DFT results

Experimentally, Lu3Au3Sb4 (I-43d) has a = 9.723 Å (Au3Y3Sb4 type). When Lu3Au3Sb4 in I-43d, cubic is calculated with DFT-HSE06, the lattice constant a is 9.795 Å.

When the point defect Mo(Si) in beta-NaFeO2-type MgSiN2 (site fraction 1/8) is calculated with DFT-r2SCAN, the lattice constant a is 5.365 Å, the cell length b is 6.493 Å, the length of lattice vector c is 5.008 Å, the average nearest-neighbor distance at the 4-coordinate dopant site is 1.975 Å and the ΔV/V (per-atom volumes) is 3.074 %.

We ran DFT-r2SCAN on Mg10NiRh11P2 in Cm, monoclinic and found that its lattice constant a is 7.509 Å, its cell length b is 12.79 Å and its length of lattice vector c is 7.511 Å.

We ran DFT-r2SCAN on the point defect Hg(Zn) (site 3 of 3) in Cd3Zn3S4Te2 in P3m1, trigonal (site fraction 1/12) and found that its lattice constant a is 4.174 Å, its length of lattice vector c is 20.41 Å, its average nearest-neighbor distance at the 4-coordinate dopant site is 2.692 Å and its ΔV/V (per-atom volumes) is 1.042 %.

We ran DFT-r2SCAN on Hf3Co3Ga in Cmcm, orthorhombic and found that its lattice constant a is 3.952 Å, its cell length b is 9.082 Å and its length of lattice vector c is 12.06 Å.

When ZrGe in C2/c, monoclinic is calculated with DFT-r2SCAN, the lattice constant a is 3.825 Å, the cell length b is 10.14 Å, the length of lattice vector c is 3.867 Å, the ρ_calc is 7.253 g cm⁻³, the ⟨dNN⟩ is 2.684 Å and the mean interatomic distance between germanium and its 9 nearest neighbouring atoms is 2.794 Å.

In experiments on MgB4 (Pnma), a = 5.464, b = 4.428, c = 7.472 Å (diffraction, on the paper's own axes) and the density is 2.495 g/cm³ (pycnometry). We ran DFT-r2SCAN on MgB4 in Pnma and found that its lattice constant a is 5.487 Å, its cell length b is 4.379 Å, its length of lattice vector c is 7.384 Å, its ρ_calc is 2.529 g cm⁻³, its ⟨dNN⟩ is 1.834 Å and its mean interatomic distance between magnesium and its 11 nearest neighbouring atoms is 2.564 Å.

We ran DFT-r2SCAN on Ba2Pd6AlSb in R-3m, rhombohedral and found that its lattice constant a is 6.894 Å, its length of lattice vector c is 17.09 Å, its ρ_calc is 7.521 g cm⁻³, its ⟨dNN⟩ is 2.652 Å and its separation of the closest pair of atoms is 2.493 Å.